Calculated properties

Task: estimate the r2SCAN result for Y8SnSb3Te4 (R-3m).
Answer: lattice constant a 8.767 angstrom and length of lattice vector c 21.51 angstrom

Task: estimate the r2SCAN result for a neutral Ti vacancy in SrLaTi2O6 (I-42m) (40-atom cell, from the pure elements).
Answer: energy of formation 4.03 eV

Q: What does LDA give for Bi substituting for Sn in a sheet of Sn2GeS2Se4 (25% Bi)?
A: The work function is 6.11 eV.

Q: What does PBEsol give for the (110) Sc2PdAg surface (P4/mmm, no. 123) (9.4-Å-thick slab)?
A: The average DOS within approximately ±0.2 eV of the Fermi level is 0.898 states/eV per atom.

Task: estimate the SCAN+rVV10 result for neutral interstitial boron in CrPd14Ag (P4/mmm, no. 123) (32-atom host supercell, chemical potentials taken from the elemental phases) (remark: doubtful: it includes the strain energy of another functional's geometry).
Answer: energy of formation -1.00 eV

Q: What does PBEsol give for the (100) ordered Mg0.2Hg0.8Se0.2Te0.8 surface (Imm2, no. 44) (9.1-Å-thick slab)?
A: The surface energy γ is 0.20 J/m^2.

Q: What does SG4 give for the (110) Y2AuP2O surface (C2/m, no. 12) (3.8-Å-thick slab) (remark: doubtful: it includes the strain energy of another functional's geometry)?
A: The surface energy γ is 1.03 J/m^2.

Task: estimate the PBEsol result for a (11-20) thin film of LaFe2Si (around 8 Å in thickness, indices relative to the ordered structure's axes).
Answer: average DOS within approximately ±0.2 eV of the Fermi level 0.941 states/eV per atom, spin polarization near the Fermi level -16.95 % and largest on-site spin moment 1.505 μ_B

Task: estimate the r²SCAN+SOC result for Sc4AsTe3 (I4/mmm, no. 139).
Answer: average DOS within approximately ±0.2 eV of the Fermi level 0.508 states/eV per atom

Task: estimate the r²SCAN+rVV10 result for Se substituting for S (site 2 of 3) in SnGeS3 (P21/c) (1 in 24).
Answer: lattice constant a 7.323 angstrom, b 10.05 angstrom, length of lattice vector c 6.898 angstrom, mean dopant-site bond length (CN = 2) 2.381 angstrom and lattice volume change on a per-atom basis 0.261 %

Experiment gives TiO2 (Pbcn) an optical gap of 3.18 eV (nanostructure, roughly, taken as an indirect gap, at an unstated temperature, by EELS and diffuse reflectance, on a nanocrystalline powder).
Q: What does PBEsol give for the (110) titanium dioxide-II surface (7.0-Å-thick slab)?
A: The calculated energy band gap is 2.91 eV.

Q: What does HISS give for the (010) surface of RbAgH2Br4 (I222) (8.1 Å film)?
A: The VBM depth below vacuum is 7.47 eV.

Q: What does TASK give for the (10-10) NbMoSi surface (P-62m, no. 189) (11.9-Å-thick slab)?
A: The work function is 3.86 eV.

Task: estimate the PET-MAD-S 1.6 (machine-learned potential) result for TiRh2Sn (I4/mmm) (remark: without LO-TO splitting).
Answer: highest Γ-point phonon frequency 235 cm^-1

Task: estimate the HSE06 result for Hf3Zr2Ge3 (P63/mcm).
Answer: average DOS within approximately ±0.4 eV of the Fermi level 0.375 states/eV per atom

Q: What does r2SCAN give for tantalum incorporated on the molybdenum sublattice (site 2 of 2) in molybdenum mononitride (MoN) (P6_3/mmc, no. 194) (site fraction 1/16)?
A: The lattice constant a is 2.850 angstrom, the length of lattice vector c is 11.41 angstrom, the mean dopant-site bond length (CN = 6) is 2.144 angstrom and the lattice volume change on a per-atom basis is 0.497 %.